Computed values

- Cs2CuF4 (I4/mmm, tetragonal): PBE (remark: doubtful: the cells may be in different spin or electronic states, so their differences needn't come from the stated change) mean density of states in a window of roughly ±0.2 eV centred on E_F 0.152 states/eV per atom
- MnP2V (Pmn2_1, orthorhombic), -2% uniaxial strain parallel to [100]: PBEsol mean density of states in a window of roughly ±0.2 eV centred on E_F 0.781 states/eV per atom, energy relative to the unstrained structure 3.201 meV atom⁻¹, tension-positive uniaxial stress -4.068 GPa
- TiCr3Al2C2 (P3m1), +1% uniaxial strain along [11-20]: PBEsol mean density of states in a window of roughly ±0.2 eV centred on E_F 0.598 states/eV per atom, energy relative to the unstrained structure 1.072 meV atom⁻¹, tension-positive uniaxial stress 3.081 GPa
- HgPbO3 (R32), on the lattice of HgGeO3: PBE+D3 (remark: doubtful) mean density of states in a window of roughly ±0.2 eV centred on E_F 0.101 states/eV per atom
- Cu6Ir3Pt (P-6m2, hexagonal): LDA mean density of states in a window of roughly ±0.2 eV centred on E_F 0.887 states/eV per atom
- ClMgP3Zr2 (P4/mmm, tetragonal): PBEsol mean density of states in a window of roughly ±0.2 eV centred on E_F 0.317 states/eV per atom, polycrystalline shear modulus in the Voigt-Reuss-Hill approximation 50.62 GPa, VRH-averaged elastic modulus E 129.0 GPa, C11 163.6 GPa, C12 96.46 GPa, C13 29.27 GPa
- Ag2AlLi (Fm-3m, cubic): PBEsol mean density of states in a window of roughly ±0.2 eV centred on E_F 0.268 states/eV per atom, average electron speed at the Fermi level 12.22 10⁵ m/s, polycrystalline shear modulus in the Voigt-Reuss-Hill approximation 37.55 GPa, VRH-averaged elastic modulus E 98.37 GPa, C11 108.7 GPa, C12 74.91 GPa
- CsCl-type CuY: r2SCAN mean density of states in a window of roughly ±0.2 eV centred on E_F 0.553 states/eV per atom, average electron speed at the Fermi level 6.275 10⁵ m/s
- C3GePb4 (Amm2, orthorhombic): LDA mean density of states in a window of roughly ±0.2 eV centred on E_F 0.204 states/eV per atom
- Bi4SeTe5 (Cm), at 4 GPa: rev-vdW-DF2 mean density of states in a window of roughly ±0.2 eV centred on E_F 0.105 states/eV per atom
- SiSn (Fm-3m): PBE mean density of states in a window of roughly ±0.2 eV centred on E_F 0.521 states/eV per atom, average electron speed at the Fermi level 12.73 10⁵ m/s
- hcp Sc, under 1.5 GPa pressure: PBE mean density of states in a window of roughly ±0.2 eV centred on E_F 1.950 states/eV per atom, average electron speed at the Fermi level 2.392 10⁵ m/s, direction-averaged Drude plasma frequency 3.870 eV, ω_p (basal plane) 3.164 eV, unscreened plasma frequency along c 4.990 eV, directionally averaged resistivity–mean free path product 8.845 10⁻¹⁶ Ω m²
- alpha-Ti (P6_3/mmc, hexagonal), +1.5% uniaxial strain parallel to [11-20]: PBEsol mean density of states in a window of roughly ±0.2 eV centred on E_F 1.081 states/eV per atom, average electron speed at the Fermi level 2.733 10⁵ m/s, energy relative to the unstrained structure 1.163 meV atom⁻¹, tension-positive uniaxial stress 1.689 GPa
- dhcp Pd, ε_biax = +3% in the (0001) plane, all other strains zero: WC mean density of states in a window of roughly ±0.2 eV centred on E_F 2.419 states/eV per atom, average electron speed at the Fermi level 2.038 10⁵ m/s
- Al2Cu (P-3m1, trigonal): PBEsol mean density of states in a window of roughly ±0.2 eV centred on E_F 0.233 states/eV per atom, average electron speed at the Fermi level 10.52 10⁵ m/s
- FeS (Fm-3m): PBE (remark: not the ground state) mean density of states in a window of roughly ±0.2 eV centred on E_F 1.468 states/eV per atom, average electron speed at the Fermi level 2.877 10⁵ m/s, near-E_F spin polarization -68.49 %, maximum local spin moment 3.300 μ_B [experiment: FeS (P-62c): ordered moment 3.21 μB (for Fe)]
- HfSe4Ta (P-3m1, trigonal): r2SCAN+rVV10 mean density of states in a window of roughly ±0.2 eV centred on E_F 0.365 states/eV per atom
- HfSi4Ti3 (Pmmm, orthorhombic), biaxial ε_∥ = +0.5%, (010) plane: PBEsol mean density of states in a window of roughly ±0.2 eV centred on E_F 0.544 states/eV per atom, direction-averaged in-plane stress σ_ip (positive for tension) 1.099 GPa
- Au3Br2I (I4/mmm): PBE+D3 mean density of states in a window of roughly ±0.2 eV centred on E_F 0.387 states/eV per atom
- Al2Co (P-3m1, trigonal): LDA mean density of states in a window of roughly ±0.2 eV centred on E_F 0.648 states/eV per atom, near-E_F spin polarization 0.47 %, maximum local spin moment 0.240 μ_B
- Co3RuSi4 (R3, rhombohedral), biaxial ε_∥ = -1%, (0001) plane: PBEsol mean density of states in a window of roughly ±0.2 eV centred on E_F 0.577 states/eV per atom, near-E_F spin polarization -34.41 %, maximum local spin moment 0.254 μ_B, energy relative to the unstrained structure 2.794 meV atom⁻¹, direction-averaged in-plane stress σ_ip (positive for tension) -4.154 GPa
- AgIn (R-3m, rhombohedral), biaxial ε_∥ = +1%, (0001) plane: PBEsol mean density of states in a window of roughly ±0.2 eV centred on E_F 0.345 states/eV per atom, average electron speed at the Fermi level 11.98 10⁵ m/s, direction-averaged in-plane stress σ_ip (positive for tension) 1.051 GPa
- C5TaZr4 (I4/mmm, tetragonal): MS2 mean density of states in a window of roughly ±0.2 eV centred on E_F 0.186 states/eV per atom
- tetragonal WSi2 (I4/mmm), -1.5% uniaxial strain along [100]: optB88-vdW mean density of states in a window of roughly ±0.2 eV centred on E_F 0.101 states/eV per atom, energy relative to the unstrained structure 3.626 meV atom⁻¹, tension-positive uniaxial stress -5.705 GPa